Calculated properties

1. tetragonal Cu2CdGeSe4, Rh atom occupying a Cd lattice site, 1 out of 5: HSE06 (remark: doubtful: a hybrid seldom loses a moment, so this one has probably kept a false state from its start) theoretical largest energy gap near the Fermi level 0.525 eV, theoretical energy gap between occupied and unoccupied states 0.000 eV, total spin magnetic moment of the cell 0.000 μB, highest spin magnetic moment among all atomic sites 0.000 μB [measured: Cu2CdGeSe4 (I-42m): optical gap 1.2 eV (taken as a direct gap, at 300 K, from a Tauc plot of absorption, on a single crystal)]
2. BeZnSe2 in P-4m2, neutral antisite Be on the Zn sublattice, 32-atom host supercell: MN12-SX theoretical largest energy gap near the Fermi level 3.529 eV, theoretical energy gap between occupied and unoccupied states 3.529 eV